Benchmark for YPt2B2C (I4/mmm)

Superconducting temperature. Calculations give 19 K with r²SCAN, by McMillan's formula, 19.5 K with isotropic Eliashberg theory in r²SCAN, 18 K with PBEsol + spin-orbit coupling, 18 K with PBEsol + spin-orbit coupling, by McMillan's formula, 20 K with PBEsol + spin-orbit coupling, by Allen and Dynes formula, 19 K with r2SCAN, 16.9 K with anisotropic Eliashberg theory in PBEsol, 21 K with r²SCAN, by Allen and Dynes formula, 20.1 K with anisotropic Eliashberg theory in r²SCAN and 16 K with isotropic Eliashberg theory in PBEsol. In the lab it is 10 K (LuNi2B2C type).

Band gap. Calculations give 0.00 eV with mBEEF, 0.00 eV with AM05+SOC, 0.00 eV with MS2, 0.00 eV with HISS+SOC, 0.00 eV with LDA, 0.00 eV with PBEsol, 0.00 eV with r2SCAN, 0.00 eV with HSE12, 0.00 eV with rev-vdW-DF2, 0.00 eV with r²SCAN-L, 0.00 eV with r²SCAN+rVV10, 0.00 eV with HSE06, 0.00 eV with PBE and 0.00 eV with MN12-L. Measurements give 0 eV (LuNi2B2C type, a metal, no gap).

Lattice constant a. Calculations give 3.777 Å with r2SCAN. In the lab it is 3.79 Å.

Lattice constant c. Calculations give 10.8 Å with r2SCAN. Experiment gives 10.71 Å.